Calculated properties

crystal	symmetry	system	method	remark	result	observed
Ga$_{2}$Al$_{4}$As$_{2}$PSb$_{3}$	Pm, #6	Si substitutional on Ga (SiGa) (next to 1 As, 1 P and 2 Sb), 1 out of 4	DFT-PBEsol	-	cell parameter a 7.235 Å; b lattice parameter 4.151 Å; c lattice constant 10.10 Å; average distance from the dopant site to its 4 nearest neighbors 2.484 Å; relative change in volume per atom -0.103 %	-
In2Ga2TeSe3	-	sheet	hybrid DFT (HSE06)	doubtful	ionization potential 6.0 eV	-
RuNiGe$_{4}$	R$\bar{3}$m, #166	(11$\bar{2}$0) facet, thickness t = 8.1 Å	DFT-PBE	doubtful: it includes the strain energy of another functional's geometry	surface energy per unit area 0.9 J m-2	-
MgZnGa4O8	F-43m	neutral O vacancy (next to 3 Ga and 1 Zn), 28-atom cell	HSE06@PBE	-	calculated largest E$_{g}$ near the Fermi energy 2.128 eV; calculated occupied-unoccupied gap 2.128 eV	undoped Zn0.5Mg0.5Ga2O4 (alloy, spinel, Fd-3m): optical gap 4.75 eV (single crystal, pseudo-direct, optical absorption)
MgCu2-type BaPd$_{2}$	-	neutral interstitial O atom ($\mathrm{O_{i}}$), cell size N$_{atoms}$ = 24	DFT (LDA)	-	mean density of states in a window of roughly ±0.4 eV centred on E$_{F}$ 0.358 states/eV per atom	-
TiSnSe4	Imma	-	DFT-PBEsol	-	formation energy from the elements -0.7 eV per atom	-
ordered As$_{2}$S$_{1.5}$Se$_{1.5}$	-	neutral missing S atom (VS) (site 2 of 3) in a sheet, cell size N$_{atoms}$ = 30	RPBE+D3	doubtful	electron affinity χ 4.3 eV	-
Al$_{4}$PN$_{3}$	P$\bar{4}$3m, #215	-	DFT-PBEsol	-	Voigt–Reuss–Hill shear modulus 81.89 GPa; Hill-averaged Young's modulus 209.0 GPa; highest Γ-point phonon frequency of the simulation cell 564.0 cm-1; excess enthalpy over a mechanical mixture of F$\bar{4}$3m AlN and F$\bar{4}$3m AlP 270.5 meV per atom; Poisson's ratio from the Hill-averaged bulk and shear moduli 0.276; Vickers hardness predicted by an empirical model 12.37 GPa	-
mercuric selenide	P3$_{2}$21, #154	(10$\bar{1}$0) facet, thickness t = 4.9 Å	DFT-PBEsol	doubtful: it includes the strain energy of another functional's geometry	surface energy per unit area 0.5 J m-2	-
rock-salt indium(III) phosphide	-	neutral missing In atom (VIn), cell size N$_{atoms}$ = 32	r2SCAN+rVV10	-	mean density of states in a window of roughly ±0.4 eV centred on E$_{F}$ 0.500 states/eV per atom	-
vacancy-ordered double perovskite rubidium hexabromostannate	Fm$\bar{3}$m, #225	(111) facet, thickness t = 19.1 Å	DFT (r2SCAN)	doubtful: it includes the strain energy of another functional's geometry	surface energy per unit area 0.1 J m-2	-
indium(I) iodide	Cmcm, #63	-	PET-OMat-S (machine-learned potential)	-	V/N 39 Å³/atom	volume 37.35 Å³/atom (diffraction)
AlIn$_{2}$Ga$_{9}$N$_{12}$	P31m, #157	-	DFT-PBEsol	-	theoretical density 6.113 g/cm³; average nearest-neighbor distance ⟨d$_{NN}$⟩ 1.946 Å; cell parameter a 5.597 Å; c lattice constant 10.53 Å; average distance from In to its 4 nearest neighbors 2.107 Å; average distance from Al to its 4 nearest neighbors 1.879 Å	-
TiNbSi$_{2}$	Immm, #71	(100) facet, thickness t = 3.6 Å	DFT-PBEsol	doubtful: it includes the strain energy of another functional's geometry	surface energy per unit area 2.3 J m-2	-
NbVO$_{5}$	Cm, #8	(010) facet, thickness t = 9.3 Å	DFT-PBE	-	average nearest-neighbor distance ⟨d$_{NN}$⟩ 1.744 Å; separation of the film's two opposite outermost atomic planes 8.507 Å; min. internuclear distance 1.595 Å	-
YAl3N4	Cm	-	DFT-PBEsol	-	V/N 12 Å³/atom	-
FeCoNi	I4mm, #107	-	DFT (r2SCAN)	-	mean density of states in a window of roughly ±0.2 eV centred on E$_{F}$ 0.782 states/eV per atom; mean Fermi speed 3.314 10⁵ m/s; spin polarisation of the electronic states near the Fermi level -68.16 %; maximum local spin moment 2.869 μ_B	-
C49 zirconium disilicide	-	-	DFT (r2SCAN)	-	V/N 17 Å³/atom	volume 16.71 Å³/atom (diffraction)
HfTiN	Cmmm	(010) surface, 7.5 Å film	DFT-PBE	-	work function Φ 3.5 eV	-
ordered Hf$_{0.6}$Zr$_{0.4}$C	Immm, #71	(010) facet, thickness t = 6.9 Å	DFT-PBEsol	-	surface energy per unit area 1.9 J m-2	-
Pb$_{3}$Cd$_{2}$SeTe$_{4}$	R$\bar{3}$m, #166	(11$\bar{2}$0) facet, thickness t = 8.8 Å	DFT-PBE	doubtful: it includes the strain energy of another functional's geometry	surface energy per unit area 0.2 J m-2	-
ordered Hf$_{0.75}$Zr$_{0.25}$Se$_{2}$	C2/m, #12	nanosheet, 1 monolayer	PBE+D3(BJ)	-	ionization potential 5.5 eV	-
ScAgCdAl	F-43m	(110) surface, 7.0 Å film	DFT-PBEsol	-	average nearest-neighbor distance ⟨d$_{NN}$⟩ 2.823 Å; separation of the film's two opposite outermost atomic planes 5.122 Å; min. internuclear distance 2.800 Å	-
MgSnO2	P21/m	(010) surface, 5.3 Å film	DFT (r2SCAN)	-	electron affinity χ 2.9 eV	-